Computed values

pyrochlore Ca$_2$Sb$_2$O$_7$, $\mathrm{V_{O}}^{×}$ defect (next to 2 Sb), 44 atoms/cell
functional: DFT-HSE06
calculated widest band gap in the vicinity of the Fermi level: 1.734 eV
calculated highest occupied to lowest unoccupied eigenvalue gap: 1.734 eV
observed: Ca2Sb2O7 (Imma): optical gap = 4.5 eV (from a Tauc plot, at an unstated temperature, by diffuse reflectance, on a powder)

TiMn$_2$S$_4$ [Cm, no. 8]
functional: DFT-HSE06
calculated E$_{gap}$: 0.00 eV

SnMgCs$_2$ [Cmcm, no. 63]
functional: DFT-PBEsol
θ$_D$^el: 111.9 K

AlIn$_2$P$_3$ [P3m1, no. 156], $\mathrm{Cd_{In}}$ defect (site 3 of 4), 1/16 substitution
functional: r2SCAN0
calculated highest occupied to lowest unoccupied eigenvalue gap: 0.000 eV

Zn$_4$BeTe$_5$ [R3m, no. 160], $\mathrm{Bi_{Zn}}$ defect (site 3 of 4), 1/16 substitution
functional: r2SCAN0
calculated highest occupied to lowest unoccupied eigenvalue gap: 0.847 eV
largest atomic spin magnetic moment: 0.365 μB

PtTi$_6$Ge$_2$ [P-62m, no. 189]
functional: PET-OMat-S (machine-learned potential)
ΔE$_f$: -0.62 eV atom⁻¹

Ag2Cu7Al3 [Imm2]
functional: PET-MAD-S 1.6 (machine-learned potential)
G$_{VRH}$: 46.34 GPa
Hill-averaged Young's modulus: 123.7 GPa
polycrystalline Poisson's ratio ν (Hill average): 0.335
longitudinal sound speed in the polycrystalline material: 4.880 km/s
polycrystalline transverse sound velocity: 2.432 km/s
θ$_D$^el: 344.7 K

trirutile Ta$_2$MgO$_6$, $\mathrm{Cd_{Ta}}$ defect, 1/8 substitution
functional: SevenNet-l3i5 (machine-learned potential)
ΔE$_{sub}$: 11.40 eV